compound	space group	theory	remark	result	expt.
monoclinic CaAgZn	C2/m, monoclinic	r²SCAN	-	imaginary part of the dielectric constant due to interband transitions at 3 eV 4.2; imaginary part of the dielectric constant due to interband transitions at 5 eV 3.5	-
orthorhombic ScGa3Al2	Cmmm, orthorhombic	r²SCAN	-	real part ε1 of the complex permittivity for 633 nm light -16; dielectric loss factor ε″ at 633 nm wavelength 42	-
trigonal CaLaPt2Zn2	P-3m1, trigonal	r²SCAN	-	first-neighbor distance r(Pt–Zn) 2.55 Å; first-neighbor distance r(Ca–Zn) 3.10 Å; first-neighbor distance r(La–Pt) 3.18 Å	-
hexagonal K6NbP4	P63mc, hexagonal	r2SCAN+rVV10	-	3p orbital population per K atom (occupied states) 6.0; normalized first moment of the occupied K 3p projected density of states about EF -14.27 eV; 4d orbital population per Nb atom (occupied states) 4.1; 3p orbital population per P atom (occupied states) 4.3; normalized first moment of the occupied P 3p projected density of states about EF -1.21 eV	-
monoclinic TaNb5Te12	C2/m, monoclinic	r2SCAN+rVV10	-	density of states at the Fermi level with spin-orbit coupling 0.57 per eV per atom	-
tetragonal MgZr4Co5	P4/mmm, tetragonal	r²SCAN	-	unscreened Drude plasma energy 3.27 eV; smallest principal Drude plasma energy ħω_p 2.01 eV; position of the lowest plasmon resonance 15.50 eV; total solar absorptance of an opaque surface 48 %; visible light transmittance of a 10 nm film 23 %; spectral width of the indefinite-permittivity range 0.00 eV	-
C3H2AgN3O2	P21/c	r2SCAN+rVV10 shifted to the HSE06 gap	-	calculated absorption threshold measured from the band-gap energy 0.14 eV; lowest photon energy with direct absorption coefficient α_dir ≥ 10 μm⁻¹ 3.02 eV; coefficient of direct absorption for 589 nm light 0.00 per μm; ideal solar cell efficiency η (thickness L = 0.5 μm, direct absorption) 6.5 %	-
cubic Fe3Ge	Pm-3n, cubic	r²SCAN	-	site-projected magnetic moment of Fe 2.77 μ_B; site-projected magnetic moment of Ge -0.09 μ_B	Fe3Ge (Pm-3m): ordered moment = 2.2 μB (for Fe, magnetization and Mossbauer spectroscopy)
rhombohedral Ca3Ag8Zn	R3m, rhombohedral	r²SCAN	-	ωp 4.55 eV; Fermi velocity vF (rms) 6.04 ×10⁵ m/s; bulk resistivity × electron mean free path 15.9 ×10⁻¹⁶ Ω m²; minimum unscreened plasma frequency 4.12 eV; ωp,max 5.30 eV; ρλ product along the best axis 12.4 ×10⁻¹⁶ Ω m²	-
tetragonal La2Rh4AgSb3	P-4m2, tetragonal	r²SCAN	-	mean imaginary dielectric constant ε₂ due to interband transitions at wavelengths of 800 to 2500 nm 32	-
rhombohedral Ti2GaN	R3m, rhombohedral	r²SCAN	-	imaginary part of the dielectric constant due to interband transitions at 3 eV 14; imaginary part of the dielectric constant due to interband transitions at 5 eV 15	-
La5Au2Si2	Cmce	r²SCAN	-	density of states at the Fermi level with spin-orbit coupling 0.88 per eV per atom	-
monoclinic PdAu	C2/m, monoclinic	r²SCAN	-	resistivity × MFP, worst axis 13.9 ×10⁻¹⁶ Ω m²	-
γ-sodium aluminate	-	r²SCAN	-	hull distance 0.0 meV per atom; crystal binding energy relative to isolated atoms 5.40 eV/atom; crystallographic density Dx 2.74 g/cc	NaAlO2 (β, Pna21): density = 2.693 g/cm³
Nb2Co2GaSb	I-42d	r²SCAN	-	hydrostatic pressure coefficient of the energy gap 2.8 meV/GPa; calculated band gap volume deformation potential -0.50 eV; calculated dE_g^dir/d ln V -0.50 eV; bulk modulus of elasticity 177 GPa	-
hexagonal K2Zn2BiAs	P-6m2, hexagonal	r2SCAN+rVV10	-	imaginary part of the dielectric constant due to interband transitions at 3 eV 11; imaginary part of the dielectric constant due to interband transitions at 5 eV 4.5	-
ZrPd6Cu	P4/mmm	r²SCAN	-	color coordinate L* 80; a* coordinate in CIELAB color space 0.00; CIE b* -4; C* (CIELAB color) 4	-
LaSc5In4	P4/mmm	r²SCAN	-	G-modulus 28.4 GPa; elastic modulus 73.5 GPa; Poisson's ratio σ 0.29; crystallographic density Dx 5.73 g/cc; bulk modulus of elasticity 58.9 GPa; A^U 4.6	-
trigonal ordered Sr1.5Ca0.5TcN3	P-3m1, trigonal	r2SCAN+SOC	-	energy separation of the spin-split valence bands 0.00 meV; α (VB spin splitting) 0.00 eV Å; conduction band spin-splitting energy 0.00 meV; SOC-induced spin-splitting parameter α (conduction band) 0.00 eV Å	-
orthorhombic Sr2Ca2Cu3GaO9	Ima2, orthorhombic	r²SCAN	-	net spin moment 0.00 μB/atom	-
triclinic PbVF7	P-1, triclinic	r2SCAN+rVV10	-	effective hole mass along a direction 6° from the a axis 3.0 m_0; hole effective mass mh* at 4° from the b* axis 5.5 m_0; effective hole mass along a direction tilted 14° from the normal to the a–b plane 15 m_0	-
Y2WC2	P42/mnm	r²SCAN	-	partial DOS of Y 4d states at EF per eV and Y atom 0.44; partial DOS of W 5d states at EF per eV and W atom 0.56; partial DOS of C 2p states at EF per eV and C atom 0.093	-
monoclinic C8H12Cu2O8P2	P21/c, monoclinic	r2SCAN+rVV10	-	first-neighbor distance r(H–O) 0.99 Å; first-neighbor distance r(H–C) 1.08 Å; C–C nearest-neighbor distance 1.39 Å; first-neighbor distance r(P–O) 1.54 Å; first-neighbor distance r(Cu–O) 1.92 Å	-
Pt2CrAl	P4/mmm	r²SCAN	-	atomic volume 14.6 A^3/atom	-
rhombohedral La2Ga2Se	R-3m, rhombohedral	r2SCAN+rVV10	-	real part ε1 of the complex permittivity for 633 nm light 5.5; dielectric loss factor ε″ at 633 nm wavelength 18	-
tetragonal Hf2Ni2Ag	P4/mbm, tetragonal	r²SCAN	-	DOS at the Fermi level 0.62 per eV per atom	-
orthorhombic Mg5PdAg2	Pbam, orthorhombic	r²SCAN	metallic, and in good metals electrons carry most of the heat	B/G 3.21; speed of sound (longitudinal) 4.27 km/s; shear wave velocity 2.00 km/s; Debye velocity 2.26 km/s; Debye temperature (ΘD) 255 K; lower limit of lattice thermal conductivity 0.66 W/(m K)	-
orthorhombic Y2Al3Sn4	Cmce, orthorhombic	r²SCAN	-	imaginary part of the dielectric constant due to interband transitions at 3 eV 20; imaginary part of the dielectric constant due to interband transitions at 5 eV 6.0	-
CsPb3Cl7	C2/m	r2SCAN+rVV10	-	occupied Cl 3p band centre relative to the VBM -1.67 eV	-
rhombohedral CaY2MgAu4	R-3m, rhombohedral	r²SCAN	-	imaginary part of the dielectric constant due to interband transitions at 3 eV 8.0; imaginary part of the dielectric constant due to interband transitions at 5 eV 5.6	-
YRh4In	F-43m	r²SCAN	-	real part ε1 of the complex permittivity for 633 nm light -15; dielectric loss factor ε″ at 633 nm wavelength 30	-
WCr3B2	Fmm2	r²SCAN	-	zz component of the W electric-field-gradient tensor in its principal axis system -6.15 ×10²¹ V/m²; quadrupole asymmetry parameter for tungsten 0.98; zz component of the B electric-field-gradient tensor in its principal axis system 1.17 ×10²¹ V/m²; quadrupole asymmetry parameter for boron 0.29; magnitude of the B quadrupole coupling constant 1.14 MHz; highest-frequency B NQR line 0.580 MHz	-